First-principles data

tetragonal BaCo₂LaO₆ in P4/mmm, (001) plane strained biaxially by -2% | MACE-MPA-0 (machine-learned potential) | energy relative to the unstrained cell 4.223 meV/atom | mean in-plane stress, positive in tension -2.929 GPa
monoclinic GeHgO₃ in C2/m | GGA-PBEsol | lattice constant a 14.43 Å | lattice constant b 2.993 Å | lattice constant c 5.780 Å | density 8.773 g/cm³ | mean distance to the nearest neighbour 1.924 Å | β of the conventional cell 103.0 °
rhombohedral Li₂NbO₆Ta in R3 | PW91 | energy of formation -2.7 eV per atom
C15 Al₂Sc, +1.5% uniaxial strain parallel to [111] | GGA-PBE | density of states within about 0.2 eV of the Fermi level 0.611 states/eV per atom | energy relative to the unstrained cell 1.807 meV/atom | uniaxial stress, positive in tension 2.151 GPa
rhombohedral AlAs₃Ga₄P₂ in R3m, (0001) plane strained biaxially by -1.5% | PBE+D4 | energy relative to the unstrained cell 5.292 meV/atom | mean in-plane stress, positive in tension -2.743 GPa
cubic Ga₄MgO₈Zn in F4̄3m | GGA-PBE | volume 11 Å³ per atom
rhombohedral O₆PbSb₂ in R3̄m | GGA-PBE | volume 13 Å³ per atom [measured: O6PbSb2 (P-31m): volume = 14.49 Å³/atom (diffraction)]
tetragonal La₂O₄Sn in I4/mmm | SevenNet-l3i5 (machine-learned potential) | volume 18 Å³ per atom